DFT results

the RPA on formation and cohesion (on r2SCAN's orbitals) gives LaAgSb2 [P4/nmm] a formation energy by the RPA of -0.80 eV per atom.
the RPA on formation and cohesion (on r2SCAN's orbitals) predicts that GeSi3 [P-4m2] has a formation energy by the RPA of 0.00 eV per atom and a cohesive energy by the RPA of 4.31 eV per atom.
the RPA on formation and cohesion (on r2SCAN's orbitals) gives Pt2Si (diplatinum silicide) [I4/mmm] a formation energy by the RPA of -0.66 eV per atom and a cohesive energy by the RPA of 5.87 eV per atom. Experiment gives it a formation enthalpy of -0.64 eV/atom (298.15 K, calorimetry).
the RPA on formation and cohesion (on r2SCAN's orbitals) predicts that Nb3C [Pmmn] has a formation energy by the RPA of -0.37 eV per atom and a cohesive energy by the RPA of 7.36 eV per atom.